compound; symmetry; case; experimental value; functional; remark; highest optical phonon frequency at Γ [cm^-1]
In₇PSb₆; I4̄m2, #119; -; -; PBEsol; without LO-TO splitting; 265
InAlZn₄La₆; I4/mmm, #139; -; -; PBEsol; without LO-TO splitting; 195
ZnTi₂Hf; P4/mmm, #123; -; -; HSE06; without LO-TO splitting; 227
TaS2; R-3m; -2.4% biaxial strain in the (0001) plane; unstrained TaS2 (2H, P63/mmc): highest zone-centre phonon 400 cm⁻¹ (Raman spectroscopy); rVV10; without LO-TO splitting; 368
In6AlAs6Sb; R3m; at 2 GPa; -; PET-MAD-S 1.6 (machine-learned potential); without LO-TO splitting; 377
BaNb2O6; Pbam; -; -; PET-OMat-S+D3(BJ) (machine-learned potential); without LO-TO splitting; 821
Y₂MgTe₄; R3̄m, #166; -; -; LDA; without LO-TO splitting; 248
Al₂Li₂SeTe₃; P3m1, #156; in the unit cell of In₂Al₂SeTe₃; -; rVV10; without LO-TO splitting; 344
HgCd₂MgTe₄; Pm, #6; P = 2 GPa; -; HSE06; without LO-TO splitting; 266
BiTi₃; Pm3̄n, #223; -; -; PET-OMAD-S (machine-learned potential); without LO-TO splitting; 277
AgAlSiS4; I-4; +1% biaxial strain in the (001) plane; -; PBEsol; without LO-TO splitting; 518
Li₂Ni₃Ba; P6/mmm, #191; -; -; PBEsol; without LO-TO splitting; 437
InScS₂; P6₃/mmc, #194; -; -; r2SCAN; without LO-TO splitting; 367
Al4GeHfO10; Amm2; at 2.5 GPa; -; PBEsol; without LO-TO splitting; 882
Zn2SnS4; I-4; on the lattice of Zn2SnSe4; -; LDA; without LO-TO splitting; 315
Al4Sb3As; R-3m; at 4.5 GPa; -; r2SCAN; without LO-TO splitting; 307
ordered W₁.₅Mo₁.₅Al; P4̄m2, #115; -; -; PET-OMat-S (machine-learned potential); without LO-TO splitting; 335
AlInSc₂N₄; R3̄m, #166; (0001)-plane biaxial strain: -1.5%; -; r2SCAN; without LO-TO splitting; 713
AuGaSn; F-43m; -; -; PET-OMAD-S (machine-learned potential); without LO-TO splitting; 131
2H-WTe2; P63/mmc; +2.4% biaxial strain in the (0001) plane; -; LDA; without LO-TO splitting; 243
GaInBSb₃; Cc, #9; -; -; PBEsol; without LO-TO splitting; 530
NaZrAsO5; C2/c; -; -; PBEsol; without LO-TO splitting; 896
AuK₄RbSb₂; R3̄m, #166; -; -; SevenNet-0+D3(BJ) (machine-learned potential); without LO-TO splitting; 169
Zn₂Si; Fm3̄m, #225; (001)-plane biaxial strain: +2%; -; r2SCAN; without LO-TO splitting; 235